1. silica (C2), -1% biaxial strain in the (001) plane: DFT (PBE) calculated band-gap energy 5.70 eV; vs experiment: unstrained SiO2 (phase not stated): band gap 9.0 eV (indirect)
2. Hg3SO6 (P3121), +1.2% biaxial strain in the (0001) plane: HSE06@PBE calculated band-gap energy 1.92 eV
3. LaIr3Ge2 (P6/mmm), +3% uniaxial strain along [1-100], other dimensions held: r2SCAN meta-GGA calculated band-gap energy 0.00 eV
4. Janus SnSSe: HSE06 hybrid DFT calculated band-gap energy 1.46 eV; vs experiment: SnSSe (alloy, P-3m1): band gap 1.59 eV (nanostructure, diffuse reflectance)
5. Cs2AuInBr6 (Pmn2_1): DFT (PBE) calculated band-gap energy 0.57 eV
6. Ru3Co4Ni (Amm2): rSCAN calculated band-gap energy 0.00 eV
7. SnSi7 (P-43m): DFT (PBE) calculated band-gap energy 0.20 eV
8. In2Si2O7 (C2/m), at 3 GPa: HSE06@PBE calculated band-gap energy 4.84 eV
9. SiC (P3m1), +1.5% biaxial strain in the (0001) plane: PBE+D3(BJ) calculated band-gap energy 1.72 eV; vs experiment: unstrained SiC (hexagonal, P63mc): band gap 2.86 eV (single crystal)
10. TiTaSi2 (Immm), +2% biaxial strain in the (010) plane: DFT-LDA calculated band-gap energy 0.00 eV
11. Co2GaAl (P4/mmm), +0.8% biaxial strain in the (100) plane: DFT (PBE) calculated band-gap energy 0.00 eV
12. HfTa2C3 (Cmcm): DFT-LDA calculated band-gap energy 0.00 eV
13. HgSi4 (Fmmm): DFT-LDA calculated band-gap energy 0.00 eV
14. PbTiO3 (Amm2): PW91 calculated band-gap energy 1.79 eV
15. LiBaLaTeO6 (F-43m), at 16 GPa: DFT (PBE) calculated band-gap energy 3.70 eV
16. ZrPtSe4 (P2/m), +1.12% shear strain between [001] and [010]: r2SCAN0 calculated band-gap energy 1.12 eV